[DFT (PBEsol)] L10 CoPt (P4/mmm, tetragonal), As substitutional on Co (As_Co), 1 of 16 replaced: ΔE_sub = 0.16 eV
[DFT (PBEsol)] KPbF2Br (Cmcm) (remark: doubtful): electron band mass = 0.90 m_0
[PET-MAD-S 1.6 (machine-learned potential)] Ti2IrRh (Cmcm, orthorhombic): B0 = 167 GPa
[DFT (r2SCAN)] InAl4As3Sb2 (C2), (100) surface, 18.8 Å film (remark: doubtful: this method may have relaxed the cell to another structure than the given one): VBM depth below vacuum = 5.03 eV
[DD-r2SCANH] ZnO (F-43m, cubic), Co substitutional on Zn (Co_Zn), 1 of 16 replaced: theoretical energy gap between occupied and unoccupied states = 1.804 eV, net spin magnetic moment per cell = 3.002 μ_B, highest spin moment of any atom = 2.673 μ_B
[DFT (r2SCAN)] Li2AgTlCl6 (R3, rhombohedral), Al substitutional on Tl (Al_Tl), 1 of 4 replaced (remark: doubtful): theoretical largest energy gap near the Fermi level = 2.690 eV
[DFT (PBEsol)] VCo3 (Pm-3m), (111) surface, 4.0 Å film (remark: doubtful): surface energy γ = 2.83 J/m2
[SG4] AgC4NH3I (P-1), neutral C vacancy (site 4 of 4), 60-atom cell: theoretical largest energy gap near the Fermi level = 1.188 eV, theoretical energy gap between occupied and unoccupied states = 1.188 eV [experiment: undoped AgC4NH3I (P-1): optical gap 2.92 eV (powder, diffuse reflectance)]
[r2SCAN+SOC] CuAl3 (P-3m1, trigonal): mean density of states in a window of roughly ±0.4 eV centred on EF = 0.335 states/eV per atom
[DFT (PBEsol)] LaRh3Ga2 (P6/mmm, hexagonal), Hg substitutional on Ga (Hg_Ga), dopant: Hg, 5.56% (remark: doubtful): mean density of states in a window of roughly ±0.4 eV centred on EF = 0.491 states/eV per atom
[DFT (r2SCAN)] Pt2Cu5Ge (Pbam, orthorhombic), neutral Cu on the Ge site (Cu_Ge), supercell size: 32 atoms, reference: pure elements: formation energy = -0.22 eV
[HISS+SOC] cubic BaF2 (110) (Fm-3m, cubic), 10.9 Å slab: VBM depth below vacuum = 8.58 eV